Computed values

| crystal | space group | system | theory | remark | result | experiment |
|---|---|---|---|---|---|---|
| monoclinic In2Ga4As5N | Cm | - | DFT-PBE | - | electronic density of states near the Fermi level (within about 0.4 eV) 0.097 states/eV per atom | - |
| MgCd2Te3 | P3m1 | (11-20) surface, 4.6 Å film | PBE+D3(BJ) | - | IP 5.55 eV | - |
| monoclinic Ti5NbN6 | C2/m | - | MACE-MPA-0 (machine-learned potential) | - | E_form -1.65 eV per atom | - |
| NbS2Cl2 | C2/m | sheet, 2 layers | DFT (r2SCAN) | - | CBM depth below vacuum 4.04 eV | - |
| GaAl3 | P21/m | (100) surface, 6.6 Å film | PBEsol+D3(BJ) | doubtful: it includes the strain energy of another functional's geometry | surface energy γ 1.21 J m-2 | - |
| trigonal Si3Ge2Sn | P3m1 | neutral H_{i} center, calculated in a cell of 24 atoms | optB86b-vdW | doubtful | net spin magnetisation per cell 0.209 μB; maximum atom-resolved spin moment 0.019 μB | - |
| (11-20)-oriented rhombohedral MgCdTe2 surface | R3m | 11.6 Å thick layer | DFT-PBE | - | average nearest-neighbour interatomic distance 2.793 Å; slab thickness d between the centres of the outermost atoms 9.757 Å; minimum interatomic distance 2.753 Å | - |
| cubic Li2AuCd | Fm-3m | Hg_{Au} center, 12.5% Hg doping | WC | - | electronic density of states near the Fermi level (within about 0.4 eV) 0.286 states/eV per atom | - |
| rhombohedral Mo6SbS8 | R-3 | neutral v_{S} center (next to 4 Mo), calculated in a cell of 30 atoms | DFT (r2SCAN) | - | electronic density of states near the Fermi level (within about 0.4 eV) 0.422 states/eV per atom | - |
| (10-10)-oriented trigonal Mg2ZnO3 surface | P-3m1 | 10.3 Å thick layer | WC | - | CBM depth below vacuum 3.78 eV | - |
| wurtzite AlN | P63mc | - | DFT-PBE | - | E_form -1.41 eV per atom | formation enthalpy = -318 kJ/mol (298 K, Kubaschewski thermochemical tables) |
| (010)-oriented orthorhombic CdAs surface | Pbca | 3.9 Å thick layer | DFT-PBEsol | - | average nearest-neighbour interatomic distance 2.563 Å; slab thickness d between the centres of the outermost atoms 2.031 Å; minimum interatomic distance 2.539 Å | - |
| P2-NaCoO2 | P63/mmc | Mn substituting for Co, 1 in 8 | AM05 | doubtful: the moment doesn't fit the electron count, so bands are partly filled on this k-mesh | net spin magnetisation per cell 2.144 μB; maximum atom-resolved spin moment 2.363 μB | - |
| rhombohedral InGaS2 | R3m | freestanding sheet, 1L | PBE+D3(BJ) | - | cleavage energy 0.30 J m-2 | - |
| Pt3PdSi4 | Pm | neutral Pd vacancy, 32-atom cell | DFT-PBEsol | - | mean radial displacement of the defect's first coordination shell (positive outward) -0.098 Å; maximum atomic displacement in the host lattice 0.223 Å | - |
| trigonal Ti3Co3Ge2Si | P3 | Pb_{Ge} center (next to 6 Co and 3 Ti), sublattice concentration 1/6 | DFT (r2SCAN) | - | electronic density of states near the Fermi level (within about 0.4 eV) 0.656 states/eV per atom | - |
| (11-20)-oriented trigonal GaAlAsSb surface | P3m1 | 6.3 Å thick layer | PBE+D3(BJ) | - | IP 4.93 eV | - |
| Fe2Ni3 | C2/m | (100) surface, 10.7 Å film | DFT-PBEsol | - | average nearest-neighbour interatomic distance 2.407 Å; slab thickness d between the centres of the outermost atoms 9.690 Å; minimum interatomic distance 2.376 Å | - |
| (11-20)-oriented alpha-titanium surface | P6_3/mmc | 5.8 Å thick layer | DFT-PBE | doubtful | electronic density of states near the Fermi level (within about 0.2 eV) 1.191 states/eV per atom | - |
| SnSi3 | R3m | Sb substituting for Si (next to 3 Si and 1 Sn), 1 in 21 | PET-OMat-S (machine-learned potential) | - | substitution energy 0.37 eV | - |
| (010)-oriented monoclinic ScCu3In2O6 surface | C2/m | 9.8 Å thick layer | DFT-PBEsol | - | IP 4.46 eV | - |
| monoclinic SnPb5C2Ge4 | C2 | - | PET-OMAD-S (machine-learned potential) | - | Voigt–Reuss–Hill shear modulus 19.10 GPa; E_VRH 50.88 GPa; highest zone-center phonon frequency of the computed cell 444.1 1/cm; E_mix (ref. Sn3CGe2 and Pb3CGe2, both I-4m2) -3.988 meV atom⁻¹ | - |
| orthorhombic HfZrO4 (hafnium zirconate) | Pmmn | - | SevenNet-l3i5 (machine-learned potential) | - | mean atomic volume 11.5 Å3/atom | - |
| rhombohedral Al2PAs | R3m | - | DFT-PBE | - | mean atomic volume 22.1 Å3/atom | - |
| rhombohedral BaTiO3 | R3m | neutral Ba vacancy, 35-atom cell | DFT-PBE | - | mean radial displacement of the defect's first coordination shell (positive outward) 0.040 Å; maximum atomic displacement in the host lattice 0.097 Å | - |
| trigonal AgCuClBr | P3m1 | - | PET-MAD-S 1.6+D3(BJ) (machine-learned potential) | - | elastic stiffness constant C11 45.02 GPa; elastic stiffness constant C12 38.44 GPa; elastic stiffness constant C13 42.35 GPa; elastic stiffness constant C33 71.68 GPa; elastic stiffness constant C44 -5.31 GPa | - |
| WZrSi2 | - | (010)-oriented film, roughly 10 angstroms thick, using the ordered phase's crystallographic axes | DFT-PBE | - | electronic density of states near the Fermi level (within about 0.2 eV) 0.688 states/eV per atom | - |
| MgZnO2 | - | (11-20) film, about 8 Å thick ({110} on the underlying cubic axes), with Ge for the outermost Mg | DFT-PBE | - | CBM depth below vacuum 3.49 eV | - |
| (11-20)-oriented trigonal CdZnS2 surface | P3m1 | 3.9 Å thick layer | RPBE | doubtful: it includes the strain energy of another functional's geometry | surface energy γ 0.23 J m-2 | - |
| (11-20)-oriented rhombohedral CoPtSi4 surface | R-3m | 7.8 Å thick layer | DFT-PBEsol | doubtful: it includes the strain energy of another functional's geometry | surface energy γ 1.65 J m-2 | - |
| tetragonal Al3P2As | I-4m2 | - | DFT-PBEsol | doubtful: it includes the strain energy of another functional's geometry | E_form -0.52 eV per atom | - |
| AlInGa4As6 | C222 | - | DFT-PBE | - | longitudinal sound velocity v_l (polycrystalline) 4.715 km/s; speed of sound (shear waves, polycrystal) 2.750 km/s; elastic-constant Debye temperature T_D 312.4 K | - |